First-principles data

According to HSE06 hybrid DFT, GaAlSb2 [R3m] has a theoretical energy band gap of 1.05 eV.
At the HSE06 hybrid DFT level, takedaite (calcium orthoborate) shows a theoretical energy band gap of 6.76 eV.
At the r2SCANh level, TlScS₂ [P6₃/mmc] shows a theoretical energy band gap of 1.62 eV. Experimentally, it has a band gap of 1.51 eV (optical).
At the HSE06 hybrid DFT level, indium(I) bromide (InBr) [Cmcm] shows a theoretical energy band gap of 1.21 eV. When it is measured, the band gap is 2.13 eV (single crystal, 2 K, wavelength-modulated absorption).
At the HSE06 hybrid DFT level, Cs₈Cd₈MnIn₇F₄₈ [P1̄] shows a theoretical energy band gap of 4.22 eV.
At the r2SCANh level, Cd₈Sn₄Ge₄SbP₁₅ [P1] shows a theoretical energy band gap of 1.39 eV.
According to HSE06 hybrid DFT, AlZr₄N₃ [P6₃/mmc] has a theoretical energy band gap of 0.00 eV.
According to G0W0 with spin-orbit coupling, Cd₃Al₂Ge₃O₁₂ [Ia3̄d] has a theoretical energy band gap of 4.94 eV.
According to HSE06 hybrid DFT, AgIn15As16 [I-43m] has a theoretical energy band gap of 0.00 eV.
At the HSE06 with spin-orbit coupling level, Bi2Nb3S6 [P63/mcm] shows a theoretical energy band gap of 0.00 eV.
According to G0W0 with spin-orbit coupling, PbTi₃O₇ [P2₁/m] has a theoretical energy band gap of 3.70 eV.
According to HSEsol, Ag₁₆Ga₈Al₈OSe₃₁ [P1] has a theoretical energy band gap of 1.75 eV.
At the HSE06 hybrid DFT level, SrP2 [P21/c] shows a theoretical energy band gap of 1.45 eV. When it is measured, the band gap is 1.3 eV (UV-vis spectroscopy).
At the r2SCANh level, Ba₄YbSn₁₁O₁₆ [Pm] (nonmagnetic calculation) shows a theoretical energy band gap of 0.88 eV.
At the r2SCAN+rVV10 level, CaAg2Te2 [Pnma] shows a theoretical energy band gap of 1.09 eV.
At the G0W0 with spin-orbit coupling level, Ge₃TeSe₂ [P3m1] shows a theoretical energy band gap of 0.58 eV.
At the HSE06 hybrid DFT level, AgInSnSe₄ [I4̄] shows a theoretical energy band gap of 1.62 eV. Experiment gives AgInSnSe4 (tetragonal) a band gap of 0.94 eV.
At the HSE06 hybrid DFT level, ZnGaON [Pca2₁] shows a theoretical energy band gap of 2.68 eV.
According to DD-RSH-CAM, hexagonal tungsten bronze-type aluminum fluoride has a theoretical energy band gap of 15.64 eV. In experiments on AlF3 (R-3c), the band gap is 11.0 eV (approximate value).
According to HSE06 hybrid DFT, Cs₂KSbCl₆ [Fm3̄m] has a theoretical energy band gap of 4.20 eV.
According to an optimally tuned hybrid with spin-orbit coupling, chalcopyrite AgGaS2 [I-42d] has a theoretical energy band gap of 2.61 eV. Experiment gives AgGaS2 (I-42d) a band gap of 2.76 eV (298 K).
According to r2SCAN+rVV10, RuAuSb₆ [C2/m] has a theoretical energy band gap of 0.00 eV.
At the HSE06 hybrid DFT level, B3 beryllium sulfide shows a theoretical energy band gap of 4.09 eV. Measurements on it find a band gap of 5.5 eV.
At the HSE06 hybrid DFT level, KAlTe₂ [I4/mcm] shows a theoretical energy band gap of 2.48 eV.